* tetragonal Y₂FeO₄ in I4/mmm, at 2 GPa: r²SCAN ΔV/V0 -1.133 %
* Pd5AuSb3 in P63/mcm, at 2.5 GPa: r²SCAN V/N 17.6 Å3/atom
* hcp Cu: r²SCAN-L V/N 11.8 Å3/atom; vs lab value: Cu (Fm-3m): volume = 11.58 Å³/atom (diffraction)
* PdCo2B in Cmcm: GGA-PBEsol ΔHf -0.16 eV atom⁻¹
* orthorhombic ordered Sn₀.₅Si₂.₅C in Pmm2: r²SCAN density of states within about 0.2 eV of the Fermi energy 0.241 states/eV per atom
* monoclinic Cu₂HgTiSe₂Te₂ in C2: HSE06 calculated bandgap energy 0.78 eV
* orthorhombic CsKMoOF₅ in Imm2, -1% biaxial strain in the (010) plane: HSE06 calculated bandgap energy 3.39 eV
* tetragonal RuPt in P4/mmm, +3.38% shear strain between [001] and [100]: PBEsol+DMFT largest long-lived d-shell local moment in the paramagnetic state 0.245 μB, largest instantaneous d-electron local moment 1.620 μB, quasiparticle mass enhancement 1/Z 1.202